Computed values

Compound	Space group	Case	Method	Remark	Highest phonon wavenumber at q = 0 (without LO–TO splitting) [1/cm]	lab value
W4C2SiGe	P-6m2	-	DFT (PBEsol)	without LO-TO splitting	637	-
GaInSbAs	Pm	-	DFT (PBEsol)	without LO-TO splitting	231	-
Ti2WNbC4	R3m	-	DFT (PBEsol)	without LO-TO splitting	704	-
RbBrF2	R-3m	-	r2SCAN meta-GGA	without LO-TO splitting	456	-
B11 CuTi	-	biaxially strained by -1.5% in the (110) plane	r2SCAN meta-GGA	without LO-TO splitting	322	-
AlGa2Mn3	Cmmm	shear strain of +3% between the [010] and [001] directions	DFT (PBEsol)	without LO-TO splitting	339	-
Nb6WAl	Cmmm	-	HSE06 hybrid DFT	without LO-TO splitting	338	-
ordered BBr0.5I2.5	Pm	at 2 GPa	PET-OMat-S+D3(BJ) (machine-learned potential)	without LO-TO splitting	748	-
Zn4S2SeTe	I-42m	-	DFT-LDA	without LO-TO splitting	308	-
Sn2Se	P63/mmc	-	r2SCAN meta-GGA	without LO-TO splitting	139	-
β-MoSi2	P6222	biaxially strained by -2.4% in the (10-10) plane	DFT (PBEsol)	without LO-TO splitting	455	unstrained MoSi2 (I4/mmm): highest zone-centre phonon 440 cm⁻¹ (Raman scattering)
InGa3P2Sb2	P3m1	on the lattice of InAl3P2Sb2	DFT (PBEsol)	without LO-TO splitting	337	-
Ru2PtNi	Cmmm	-	AM05	without LO-TO splitting	254	-
Zn7MgS6Se2	P3m1	-	r2SCAN meta-GGA	without LO-TO splitting	401	-
Sr5SSe4	I4/mmm	at 1 GPa	HSE06 hybrid DFT	without LO-TO splitting	238	-
ZrSe2Br2	C2/m	-3.6% biaxial strain in the (001) plane	HSE06+D3	without LO-TO splitting	339	-
Ti2Nb2GeSi	P4mm	-	HSE06 hybrid DFT	without LO-TO splitting	415	-
Ni5Ir	Cmmm	biaxially strained by -1.5% in the (010) plane	r2SCAN meta-GGA	without LO-TO splitting	287	-
Ni2BaSi	Pmmn	-	r2SCAN meta-GGA	without LO-TO splitting	386	-
Zn2Pb2Se3Te	Cm	-	DFT (PBEsol)	without LO-TO splitting	213	-
BaSrCu3O5	Amm2	-2% biaxial strain in the (001) plane	MACE-MPA-0 (machine-learned potential)	without LO-TO splitting	531	-
HgK2SiSe4	I-42m	+2.4% strain applied along the [001] axis	r2SCAN meta-GGA	without LO-TO splitting	395	-
Sc2HfCu	P4/mmm	-	vdW-DF-cx	without LO-TO splitting	194	-
NiTi2Si	P4/mmm	-	SevenNet-l3i5 (machine-learned potential)	without LO-TO splitting	403	-
Sn2Ag	Fm-3m	biaxially strained by -0.8% in the (111) plane	PET-OMAD-S (machine-learned potential)	without LO-TO splitting	118	-
InAlSe2	R3m	-	r2SCAN meta-GGA	without LO-TO splitting	344	-
K2Li4BiSb	Pmm2	-2.25% uniaxial strain along [001], other dimensions held	MACE-MPA-0 (machine-learned potential)	without LO-TO splitting	376	-
AcAgPH	P4/nmm	-	DFT (PBEsol)	without LO-TO splitting	912	-
NbScPb2O6	Fm-3m	using the Pb2AlNbO6 cell parameters	r2SCAN meta-GGA	without LO-TO splitting	970	-
Be2RbF5	C2	-	PET-MAD-S 1.6+D3(BJ) (machine-learned potential)	without LO-TO splitting	968	-
MgRuGa	Pmmm	-	PET-OMat-S (machine-learned potential)	without LO-TO splitting	309	-
Hg4MgS4Se	R3m	+1.6% equibiaxial strain in (0001), other strain components zero	DFT (PBEsol)	without LO-TO splitting	334	-